Calculated properties

When orthorhombic SiGeO4 in Cmmm (under biaxial strain of -2.25% in the (001) plane, other dimensions fixed) is calculated with PBEsol, the static permittivity is 11.
When MgGeN2 in P3m1 is calculated with r²SCAN, the mean electron mass is 0.14 m_e.
When CsCl-type CsBr in Pm-3m is calculated with GW (G₀W₀@PBE), the calculated band gap is 6.6 eV. In experiments on it, the band gap is 7.3 eV.
We ran PBE0@PBE on Al3B5N8 in Pmm2 and found that its calculated smallest direct gap is 5.013 eV.
We ran PBEsol on a 2D slab of Sn2SbPCl2 (remark: doubtful) and found that its ionization energy is 5.1 eV.
When rhombohedral PbCdSTe in R3m is calculated with SCAN, the hole mass (harmonic mean over directions) is 0.421 m_e.
When Ba2OS in R-3m (-1% biaxial strain in the (0001) plane) is calculated with LDA, the energy relative to the unstrained cell is 1.721 meV/atom and the mean in-plane stress, positive in tension is -1.020 GPa.
When monoclinic Ge2Sb2Te5 in Cm (+1.5% uniaxial strain parallel to [001]) is calculated with r²SCAN, the longest distance from Te to its first shell of neighbours is 3.431 Å and the mean transverse strain is -0.259 %.
When Te5Se7 in P1 (-2% biaxial strain in the (001) plane) is calculated with r²SCAN+D3(BJ) (remark: doubtful: it relaxed to a cell whose proportions differ from the given one's by over 8%), the energy relative to the unstrained cell is 2.978 meV/atom and the mean in-plane stress, positive in tension is -0.752 GPa.
When tetragonal InBi in P4/nmm is calculated with optB88-vdW, the mean Fermi velocity is 6.210 10⁵ m/s.
We ran LDA on cubic HfCo2 in Fd-3m (at 9 GPa) and found that its lattice constant a is 6.619 Å, its density is 13.58 g/cm³, its mean distance to the nearest neighbour is 2.475 Å, its shortest distance from Hf to its first shell of neighbours is 2.744 Å, its longest distance from Hf to its first shell of neighbours is 2.866 Å and its change in volume is -3.464 %. Experimentally, HfCo2 (MgCu2 type, Fd-3m) at ambient pressure has a = 6.908 Å.
We ran LDA on BaMoS3 in P63/mmc and found that its net moment is 0.2 μB/atom.
When SnGe2Sb2Te6 in R3m is calculated with PET-OMat-S (machine-learned potential) (remark: doubtful: it includes the strain energy of another functional's geometry), the energy of formation is -0.1 eV/atom.
We ran PBE0@PBE on orthorhombic Sr2HfZrO6 in Pmm2 (at 12 GPa) and found that its calculated smallest direct gap is 6.459 eV.
We ran r²SCAN on trigonal InScN2 in P3m1 (P3m1-type order, 25% pairs of dissimilar atoms) and found that its calculated band gap is 1.5 eV.
When hexagonal CaGa2P2 in P6_3/mmc (+1.6% (0001) biaxial strain) is calculated with PBE, the energy relative to the unstrained cell is 4.587 meV/atom and the mean in-plane stress, positive in tension is 2.216 GPa.
We ran PBEsol on trigonal MgZn2Se3 in P3m1 (remark: without LO-TO splitting) and found that its top optical phonon is 333 cm-1.
We ran PBEsol on monoclinic Hf5P5O2 in C2/m and found that its density is 9.310 g/cm³, its mean distance to the nearest neighbour is 2.328 Å, its lattice constant a is 11.38 Å, its lattice constant b is 3.491 Å, its lattice constant c is 10.12 Å and its β of the conventional cell is 106.7 °.
When tetragonal Y2CuS4 in I4/mmm is calculated with PBEsol, the calculated band gap is 0.0 eV.
We ran PBEsol on a 2D slab of HfZrO4 (+1% in-plane uniaxial strain perpendicular to the shortest lattice vector) and found that its ionization energy is 7.9 eV.
When a 2D slab of MoW3Se8 (+2% in-plane biaxial strain) is calculated with HSE06@PBE, the calculated smallest direct gap is 1.723 eV.
When monoclinic Sc6C5N in C2/m is calculated with r²SCAN, the volume is 13 Å³/atom.
When monoclinic Na2Ag3Cl5 in C2/m is calculated with PBE, the calculated band gap is 2.0 eV.
We ran GFN1-xTB (tight binding) on rock salt InAs (-1.6% uniaxial strain parallel to [110]) and found that its volume is 20 Å³/atom. Experimentally, unstrained InAs (F-43m) has a volume of 27.79 Å³/atom (diffraction).
When hcp Tm in P63/mmc (+3% biaxial strain in the (0001) plane, other dimensions held) is calculated with PBE, the calculated band gap is 0.0 eV. In experiments on unstrained Tm (P63/mmc), the band gap is 0 eV (a metal, no gap).
When InGaAlP3 in P3m1 (+1% biaxial strain in the (0001) plane) is calculated with PBEsol (remark: doubtful), the mean electronic relative permittivity is 10.21.
When orthorhombic ZrTiGe2Si2 in F222 (-1.5% (001) biaxial strain) is calculated with PET-OMat-S (machine-learned potential), the volume is 16 Å³/atom.
We ran PBE on Ti6AlN7 in C2/m and found that its calculated band gap is 0.0 eV.
When orthorhombic CsNiVF6 in Imma is calculated with PBE+U, the lattice constant a is 7.378 Å, the lattice constant b is 7.560 Å and the lattice constant c is 10.51 Å.
When a 2D slab of ZrTe2 (+6% in-plane biaxial strain) is calculated with PBEsol, the energy relative to the unstrained cell is 47.63 meV/atom and the mean in-plane stress, positive in tension is 2.773 N/m.
When SrAl2HfO6 in R32 (at 8 GPa) is calculated with PBEsol, the volume is 10 Å³/atom.
We ran LDA on orthorhombic MnZnTiO4 in Imma (-1.5% uniaxial strain parallel to [001]) and found that its net moment is 0.7 μB/atom.